First-principles data

Task: estimate the hybrid DFT (HSE06) result for Bi substituting for Ge (site 2 of 3) in CaGeO3 wollastonite in P-1 (1 in 6).
Answer: calculated largest eigenvalue gap in the neighborhood of the Fermi level 2.565 eV, calculated HOMO-LUMO gap 1.836 eV, cell spin magnetic moment 1 μB and largest on-site spin moment 0.475 μB

Q: What does hybrid DFT (HSE06) give for delta-chromium metal?
A: The density of states N(E) averaged over approximately EF ± 0.4 eV is 0.396 states/eV per atom.

Q: What does DFT (r2SCAN) give for neutral antisite Pd on the Ca sublattice (Pd_Ca) in Ca2Ir3PdGe4 in P-4m2 (30-atom cell, from the pure elements)?
A: The energy of formation is 2.45 eV.

Q: What does r2SCAN+D3(BJ)-ATM give for a substitutional vanadium impurity at the Ti site (next to 2 As and 10 Ti) in Ti3As in I-4 (1 in 24)?
A: The density of states N(E) averaged over approximately EF ± 0.4 eV is 0.783 states/eV per atom.

Q: What does hybrid DFT (HSE06) give for Sr2YO3 in C2/m?
A: The calculated band gap is 0.00 eV.

Task: estimate the DFT (r2SCAN) result for a substitutional Bi impurity at the Pt site (Bi_Pt) (site 5 of 5) in Pt5Se9Te in P1 (1 in 10) (remark: doubtful: it includes the strain energy of another functional's geometry).
Answer: substitutional energy 1.43 eV

Q: What does r2SCAN+D3(BJ) give for the (10-10) surface of Sc3CuZn3Si2 in P-62m (11.1 Å film)?
A: The WF is 3.44 eV.

Task: estimate the DFT (LDA) result for the TiV2C2 (0 1 0) surface in Immm (4.0 Å film).
Answer: WF 4.31 eV

Task: estimate the DFT (r2SCAN) result for Zr3Hf2TiGe2P in Amm2.
Answer: density of states N(E) averaged over approximately EF ± 0.4 eV 0.379 states/eV per atom and mixing energy relative to Zr3Ti3Ge2P and Zr3Hf3Ge2P in the P-62m structure 6.762 meV/atom

Q: What does WC give for a substitutional Zn impurity at the Fe site (Zn_Fe) in delta-FeAl3Si2 in Pbcn (25% Zn)?
A: The density of states N(E) averaged over approximately EF ± 0.4 eV is 0.296 states/eV per atom.

Task: estimate the r2SCAN+rVV10 result for the CoCu8 (0 0 1) surface in I4/mmm (7.1 Å film).
Answer: calculated band gap 0.00 eV

Q: What does DFT (PBEsol) give for YMn2PN in Cmcm?
A: The density of states N(E) averaged over approximately EF ± 0.4 eV is 0.772 states/eV per atom, the spin polarization near the Fermi level is -15.11 % and the largest on-site spin moment is 0.493 μB.

Task: estimate the vdW-DF-C09 result for a substitutional Ga impurity at the Zn site (Ga_Zn) (site 1 of 3) in MgZn3S4 in Cm (1 in 12) (remark: doubtful: the moment doesn't fit the electron count, so bands are partly filled on this k-mesh).
Answer: cell spin magnetic moment 0.555 μB and largest on-site spin moment 0.169 μB

Task: estimate the hybrid DFT (HSE06) result for the CaLa2HfO6 (0 1 0) surface in P21/c (9.0 Å film).
Answer: ionisation energy 6.17 eV

Task: estimate the MVS result for the AuAl (1 0 1) surface in I4/mcm (10.5 Å film).
Answer: calculated band gap 0.00 eV
As measured, bulk AuAl (phase not stated) has a band gap of 0 eV (metallic, no gap).

Task: estimate the DFT (r2SCAN) result for C substituting for O (site 1 of 4) in Ba2Nb5O9 in P4/mmm (1 in 18).
Answer: unit-cell parameter a 4.190 Å, unit-cell parameter c 12.25 Å, mean distance between the dopant and its 4 nearest neighbours 2.070 Å and atomic volume change ΔΩ/Ω0 0.532 %

Task: estimate the DFT (r2SCAN) result for the (100) surface of AgF2 in I4/mcm (8.3 Å film).
Answer: surface formation energy 0.29 J m⁻²

Q: What does PBEsol+DMFT give for a substitutional Br impurity at the Te site (Br_Te) in Cu3NiTe4 in P-43m (1 in 16)?
A: The maximum PM-phase persistent d-shell moment is 0.155 μB and the maximum short-time (τ = 0) d-shell moment is 1.019 μB.

Q: What does r2SCANh give for yttrium vanadate in I41/amd?
A: The calculated largest eigenvalue gap in the neighborhood of the Fermi level is 4.261 eV and the calculated HOMO-LUMO gap is 4.261 eV.
When YVO4 (I41/amd) is measured, the band gap is 3.8 eV (zircon, single crystal, optical absorption and reflectance).

Q: What does hybrid DFT (HSE06) give for the Ba3Zn2Ge4 (0 0 1) surface in C2/m (8.9 Å film) (remark: doubtful: it includes the strain energy of another functional's geometry)?
A: The surface formation energy is 0.73 J m⁻².

Task: estimate the SOGGA result for SrAgCu2Sb2 in P-3m1.
Answer: density of states N(E) averaged over approximately EF ± 0.2 eV 0.450 states/eV per atom

Task: estimate the DFT (PBEsol) result for Sc6Bi3Te2S in C2/m.
Answer: density of states N(E) averaged over approximately EF ± 0.4 eV 0.536 states/eV per atom, Voigt–Reuss–Hill shear modulus 37.44 GPa, polycrystalline Young's modulus (Hill) 95.50 GPa, frequency of the highest optical mode at Γ in the computed cell 294.4 cm-1, mixing energy relative to Sc2BiTe and Sc2BiS in the R-3m structure 13.84 meV/atom and νH 0.276

Q: What does DFT (PBEsol) give for Ca substituting for La in La4AgGa in P4/mcc (1 in 16)?
A: The substitutional energy is 0.20 eV.

Task: estimate the DFT (LDA) result for Y4Ni8AlGaGe6 in I-42m (remark: doubtful: it includes the strain energy of another functional's geometry).
Answer: mixing energy relative to Y2Ni4GaGe3 and Y2Ni4AlGe3 in the P-4m2 structure -0.690 meV/atom